1. Ta2Mo3VC3 [P3m1]: r2SCAN+D3(BJ) volume per atom 12.5 A^3/atom
2. monoclinic In3Cd3P3SeS2 [Cm]: MACE-MPA-0 (machine-learned potential) volume per atom 26.8 A^3/atom
3. orthorhombic Na2LiTlI4 (sodium lithium thallium iodide) [Cmmm]: DFT-LDA volume per atom 31.0 A^3/atom
4. orthorhombic SnPbSeTe [Amm2], +2% biaxial strain parallel to (010): rev-vdW-DF2 volume per atom 31.0 A^3/atom
5. Co7In [Fm-3m]: r2SCAN+rVV10 volume per atom 11.9 A^3/atom
6. HgZn3SeTeS2 [Pmm2]: PET-OMat-S (machine-learned potential) volume per atom 24.7 A^3/atom
7. B2 MnNi [Pm-3m]: r2SCAN+rVV10 volume per atom 12.3 A^3/atom; vs measured: volume = 13.23 Å³/atom (diffraction)
8. cubic trilithium nitride [Pm-3m]: WC volume per atom 14.7 A^3/atom; vs measured: Li3N (P6/mmm): volume = 11.36 Å³/atom (diffraction)
9. Si2CN4 [Aea2], +1.2% uniaxial strain along [100]: r2SCAN+rVV10 volume per atom 13.2 A^3/atom
10. tetragonal Y2TiAlC (yttrium titanium aluminum carbide) [P4/mmm]: SCAN+rVV10 volume per atom 20.0 A^3/atom
11. Sc4Au3In [R-3m], +1% biaxial strain in the (10-10) plane: r2SCAN+SOC volume per atom 20.2 A^3/atom
12. orthorhombic CsPH2 [Imm2]: hybrid DFT (HSE06) volume per atom 27.3 A^3/atom
13. zincblende cadmium(II) sulfide, +1% [001] uniaxial strain: vdW-DF-cx volume per atom 25.0 A^3/atom; vs measured: unstrained CdS (F-43m): volume = 24.81 Å³/atom (diffraction)
14. rhombohedral RbMg4P2Bi [R-3m]: DFT (PBEsol) volume per atom 26.6 A^3/atom
15. Sr2SeTe [P4/mmm]: LAK volume per atom 35.5 A^3/atom
16. tetragonal Ga2GeS [I-42d]: r2SCAN+D3(BJ) volume per atom 21.7 A^3/atom